CeAuSb2 (P4/nmm): calculated and measured properties

Lattice constant a
- lab: 4.395 Å (tetragonal, high-temperature parent phase, 7 K, synchrotron powder XRD)
- lab: 4.398 Å (tetragonal, SDW A phase, single crystal, 1.7 K, time-of-flight neutron diffraction)
- calculated, DFT (PBEsol): 4.401 Å

Lattice constant c
- lab: 10.318 Å (tetragonal, high-temperature parent phase, 7 K, synchrotron powder XRD)
- calculated, DFT (PBEsol): 9.838 Å

Band gap
- lab: 0 eV (a metal, no gap)
- calculated, DFT (r2SCAN): 0.00 eV
- calculated, SCAN: 0.00 eV
- calculated, r2SCAN+rVV10: 0.00 eV
- calculated, DFT (PBE): 0.00 eV
- calculated, DFT (LDA): 0.00 eV
- calculated, DFT (PBEsol): 0.00 eV

Net moment
- lab: 0.4125 μB (saturation moment per atom, single crystal, in a saturating field, along c, 1.5 K, vibrating sample magnetometry up to 30 T)
- lab: 0.41 μB (saturation moment per atom, single crystal, in a saturating field, along c, saturation magnetization near 7 T along the easy c axis)
- calculated, DFT (PBEsol): 0.118 μB/atom
- calculated, DFT (r2SCAN): 0.212 μB/atom
- calculated, DFT (PBE): 0.127 μB/atom
- calculated, SCAN: 0.136 μB/atom
- calculated, r2SCAN+rVV10: 0 μB/atom
- calculated, DFT (LDA): 0.108 μB/atom